Simulation summary

When ordered Zr0.5Ti0.5Te (No. 187) (2:2 superlattice) is calculated with r2SCAN, the average volume per atom is 22.8 Å^3/atom.

When Ti2Ta2NbWCo2 (No. 115) (2:2 superlattice) is calculated with PET-OMat-S (machine-learned potential), the average volume per atom is 15.4 Å^3/atom.

When Sn2ZnCdTe4 (No. 156) (2:2 superlattice) is calculated with LDA, the average volume per atom is 32.5 Å^3/atom.

We ran PBEsol on ZrSe (No. 63) and found that its average volume per atom is 19.2 Å^3/atom.

In the lab, TiSe2 (P-3m1) shows a volume of 21.80 Å³/atom (diffraction). We ran rev-vdW-DF2 on TiSe2 (R-3m) and found that its average volume per atom is 21.8 Å^3/atom.

We ran MACE-MPA-0 (machine-learned potential) on Mg2LiY (No. 123) (1:1 superlattice) and found that its average volume per atom is 24.3 Å^3/atom.

When ZrTe (P-6m2) is measured, the volume is 23.68 Å³/atom (diffraction). We ran r2SCAN on WC-type ZrTe and found that its average volume per atom is 24.3 Å^3/atom.

When InIr5 (No. 164) is calculated with PBEsol, the average volume per atom is 14.8 Å^3/atom.

We ran PBEsol on WPt4 (No. 87) and found that its average volume per atom is 15.0 Å^3/atom.

When Zn2Hg4TeSSe4 (No. 8) (1:1 superlattice) is calculated with MACE-MPA-0 (machine-learned potential), the average volume per atom is 28.6 Å^3/atom.

We ran PET-MAD-S 1.6 (machine-learned potential) on Cs2AgF5 (No. 123) and found that its average volume per atom is 22.1 Å^3/atom.

In the lab, YB2 (P6/mmm) shows a volume of 12.12 Å³/atom (diffraction). We ran optB88-vdW on AlB2-type YB2 (No. 191) and found that its average volume per atom is 12.1 Å^3/atom.